CdMgSiGeO<sub>6</sub> in R3, +0.75% biaxial strain in the (0001) plane | HSE06@PBE | calculated energy band gap 4.33 eV
ordered Sn<sub>0.5</sub>Ge<sub>0.5</sub>S<sub>2</sub>, two-dimensional crystal | HSE06+D3(BJ) | calculated energy band gap 1.83 eV
InGa3N4 in Cm, +1.5% biaxial strain in the (100) plane | GGA-PBEsol | calculated energy band gap 0.95 eV; vs measured: In0.25Ga0.75N (alloy, wurtzite, P63mc): band gap = 2.71 eV (film, spectroscopic ellipsometry)
In4GaAlN6 in Cm, No. 8 | HSE06@PBE | calculated energy band gap 1.62 eV
Co3Ni2Si10 in C2/m, +2% uniaxial strain along [001], other dimensions held | GGA-PBE | calculated energy band gap 0.00 eV
SnCuO<sub>2</sub> in Pm | r2SCAN+D3(BJ) | calculated energy band gap 0.00 eV
GaAgO<sub>2</sub> in R-3m, on the lattice of AgInO2 | HSE | calculated energy band gap 1.35 eV; vs measured: unstrained GaAgO2 (Pna21): band gap = 2.19 eV (powder)
ordered Sn<sub>0.25</sub>Ge<sub>0.75</sub> in P-6m2, -1% biaxial strain in the (0001) plane | B3PW91 (remark: doubtful) | calculated energy band gap 0.34 eV
Al<sub>2</sub>AsSbO<sub>8</sub> in P222, on the lattice of Al2AsPO8 | PBE+D3(BJ) | calculated energy band gap 2.82 eV
GaB<sub>3</sub>N<sub>2</sub>P<sub>2</sub> in Cm, -2% biaxial strain in the (001) plane | GFN1-xTB (tight binding) | calculated energy band gap 0.00 eV
AlB<sub>2</sub>N<sub>3</sub> in Imm2, +1.5% shear strain between [010] and [001] | mBJ | calculated energy band gap 4.54 eV
GeH in P4<sub>2</sub>/mmc | TPSS | calculated energy band gap 0.00 eV